DFT results

crystal  space group  system  theory  calculated Eg [eV]  measured
caesium bismuth telluride (CsBi4Te6)  C2/m  on the r2SCAN+rVV10 structure  mBJ  0.63  band gap 0.1 eV (powder, 295 K, infrared diffuse reflectance)
Rb3Ti3O(PO4)3(P2O7)  Pca21  on the r2SCAN structure  B3LYP  4.60  band gap 3.54 eV (orthorhombic, UV-Vis diffuse reflectance)
monoclinic sodium metathioantimonite  C2/c  on the r2SCAN structure  evGW0  2.10  band gap 1.73 eV (monoclinic, powder, 300 K, UV-Vis diffuse reflectance)
cadmoselite (cadmium(II) selenide)  -  -  HSEsol  1.48  band gap 1.74 eV (300 K)
rock-salt AgBr  Fm-3m  on the r2SCAN structure  HISS  2.65  band gap 2.71 eV (indirect)
half-Heusler lithium zinc nitride  -  on the r2SCAN structure  an optimally tuned hybrid with spin-orbit coupling  1.97  band gap 1.91 eV (at an unstated temperature)
Sr2CuO2Br2  I4/mmm  -  HSEsol  2.60  -
LaCuOSe  P4/nmm  -  vdW-DF-cx  1.50  band gap 2.8 eV (powder, diffuse reflectance absorption edge)
RbY(TeO3)2  Pnma  on the r2SCAN structure  CAM-B3LYP  7.29  -
wurtzite zinc(II) sulfide  P6_3mc  on the r2SCAN structure  mBJ  3.75  band gap 3.91 eV (2H, 2 K, gap at Gamma)
cubic potassium trifluorozincate  -  -  B3LYP  6.37  -
La4Ni3O10  Cmce  -  HSE06+D3  0.00  -